Computed values

crystal  symmetry  method  result  measured
AsI3  R-3  MS2  a-axis length 7.324 Å; c lattice constant 21.519 Å  a = 7.18 Å (hR8)
delta-NbN  -  LAK  bulk modulus 302 GPa  bulk modulus = 292 GPa (single crystal, from measured single-crystal elastic constants)